Computed values

In the lab, TiO2 (phase not stated) at ambient pressure shows a density of 4 g/cm³. We ran DFT-PBEsol on TiO2 [P63/mmc] (at 2 GPa) and found that its unit-cell edge length a is 5.865 Å, its cell length c is 9.556 Å, its volumetric mass density is 1.864 g/cm3, its mean distance to the closest neighbouring atom is 1.794 Å, its d_min(O–first shell) is 1.794 Å and its longest O–neighbour distance in the first coordination sphere is 1.794 Å.

When orthorhombic Ba₂InP₂ [Cmc2₁] is calculated with DFT-r2SCAN, the unit-cell edge length a is 4.332 Å, the b lattice parameter is 16.54 Å, the cell length c is 9.051 Å, the volumetric mass density is 4.624 g/cm3, the mean distance to the closest neighbouring atom is 2.864 Å and the d_min(P–first shell) is 2.580 Å.

We ran DFT-HSE06 on Mg3MoN4 [Pmn21] and found that its unit-cell edge length a is 6.711 Å, its b lattice parameter is 5.804 Å, its cell length c is 5.224 Å, its volumetric mass density is 3.671 g/cm3, its mean distance to the closest neighbouring atom is 1.928 Å and its d_min(Mo–first shell) is 1.831 Å.

Experiment gives C3H12GaN (R3m) a = 9.297, c = 6.665 Å (150 K, diffraction). We ran HSE06+D3 on rhombohedral C₃H₁₂GaN [R3m] and found that its unit-cell edge length a is 9.113 Å, its cell length c is 6.623 Å, its volumetric mass density is 1.379 g/cm3, its mean distance to the closest neighbouring atom is 1.225 Å, its d_min(H–first shell) is 1.090 Å and its longest H–neighbour distance in the first coordination sphere is 1.566 Å.